First-principles data

Hf₃GeO₈ [Cmmm] (9 GPa) was studied in HSE06@PBE, where its theoretical smallest direct gap equals 2.992 eV.
Within PBE+D3(BJ), ZrHfS₄ [P6̄m2] is found to have a density of 5.129 g/cm³, a mean distance to the nearest neighbour of 2.567 Å, a lattice constant a of 3.523 Å, a lattice constant c of 11.99 Å and a mean distance from the Hf site to its 6 nearest neighbours of 2.564 Å.
Within PET-MAD-S 1.6 (machine-learned potential), BaSb₂ [P6/mmm] is found to have a volume of 37 Å³ per atom. Experiment gives BaSb2 (P21/m) a volume of 34.73 Å³/atom (293 K, diffraction).
Within DFT (PBE), SnTeO₄ [Pnma] is found to have an electron effective mass of 1.00 electron masses.
Within DFT-LDA, AgBiO₂ [P2₁/m] is found to have a volume of 17 Å³ per atom.
NiGaZn₂ [P4/mmm] (+1% isotropic strain within the (001) plane) was studied in DFT (PBEsol) (remark: doubtful), where its mean Fermi velocity equals 6.878 10⁵ m/s.
Within PET-OMat-S (machine-learned potential), vacancy-ordered double perovskite K2PtBr6 [Fm-3m] is found to have a volume of 33 Å³ per atom. Experiment gives K2PtBr6 (Fm-3m) a volume of 30.80 Å³/atom (diffraction).
Within rVV10, CdZnS₂ [P6̄m2] is found to have a volume of 25 Å³ per atom.